TaFeAgO6 (P312), on the lattice of TaRuAgO6; HSE06 hybrid DFT; highest spin moment of any atom: 3.184 μ_B
C4H8CuN2O4 (P21/c), at 6 GPa; PBEsol+D3(BJ); highest spin moment of any atom: 0.559 μ_B
cobalt antimonate (CoSb2O6) (No. 162); B3PW91; highest spin moment of any atom: 2.743 μ_B [measured: CoSb2O6 (P42/mnm): ordered moment 3.3 μB (powder, for Co, neutron diffraction)]
Heusler Co2SnZr (No. 225); HSEsol; highest spin moment of any atom: 1.399 μ_B